First-principles data

1. Mo6PbSe4S4 (P-1): WC calculated band gap 0.00 eV
2. HfZr3O8 (I-42m), at 6 GPa: HSE06@PBE calculated band gap 6.15 eV
3. cubic BaZrO3: HSE06 calculated band gap 4.71 eV; vs measured: band gap = 5.02 eV (powder, diffuse reflectance)
4. AuCu5Sn6 (C2/m), -3% biaxial strain in the (010) plane: PBE calculated band gap 0.00 eV
5. TaCrN2 (P4/mmm), (001) plane strained biaxially by +4.5%: HSE06 calculated band gap 0.00 eV
6. stannite CuZn2InSe4, 2 GPa: LDA (remark: doubtful: the gap is so narrow that the bands may be crossed or inverted) calculated band gap 0.12 eV
7. Mn3ZnSSe3 (Pm): AM05 (remark: doubtful: the gap is so narrow that the bands may be crossed or inverted) calculated band gap 0.11 eV
8. Co4NiSi10 (Immm), (001) plane strained biaxially by -0.8%: LDA calculated band gap 0.00 eV
9. LiNbO3 (C2/m): vdW-DF-cx calculated band gap 3.57 eV; vs measured: LiNbO3 (R3c): band gap = 4.09 eV (UV absorption edge)
10. GaAlO3 (R3c), 5 GPa: HSE06@PBE calculated band gap 5.94 eV; vs measured: GaAlO3 (alloy, R-3c): band gap = 6.45 eV (film, XPS energy-loss onset)
11. InGa2Al3P6 (Pm), +1% biaxial strain in the (010) plane: GLLB-SC calculated band gap 2.51 eV
12. WMo3Se6Te2 (P3m1), +2% uniaxial deformation along [1-100]: LAK calculated band gap 0.69 eV
13. Ge3Si3N8 (Cc), -0.75% biaxial strain in the (001) plane: PBE calculated band gap 3.23 eV
14. In3Ga2P3As2 (Imm2), (010) plane strained biaxially by +1.5%: HSE06 calculated band gap 1.14 eV
15. BaSrTi2O6 (Cm), (001) plane strained biaxially by +1%: GLLB-SC calculated band gap 4.18 eV; vs measured: Ba0.5Sr0.5TiO3 (alloy, Pm-3m): optical gap = 3.96 eV (film)
16. ordered Ge0.3125Si0.6875 (Pm), (001) plane strained biaxially by +1%: PBE0@PBE calculated band gap 1.64 eV
17. zinc blende BeSe, -1.2% uniaxial deformation along [111]: GW (G₀W₀@LDA) calculated band gap 3.44 eV; vs measured: unstrained BeSe (F-43m): band gap = 4.0 eV
18. K2MoCl6 (Fm-3m), (111) plane strained biaxially by +2.25%: HSEsol calculated band gap 0.00 eV
19. AlCl3 (R-3c): LDA calculated band gap 3.00 eV
20. Mn3IrN (Pm-3m): PBE (remark: doubtful) calculated band gap 0.00 eV
21. ZnSnO2 (Imma), 4 GPa: HSE06@PBE calculated band gap 1.84 eV
22. LuS (P6_3mc): PBE calculated band gap 0.00 eV
23. MgSnF4 (Pmn2_1), using the MgGeF4 cell parameters: HSE06@PBE calculated band gap 4.46 eV
24. CaAl2HfO6 (Imm2): HSE06@PBE calculated band gap 6.01 eV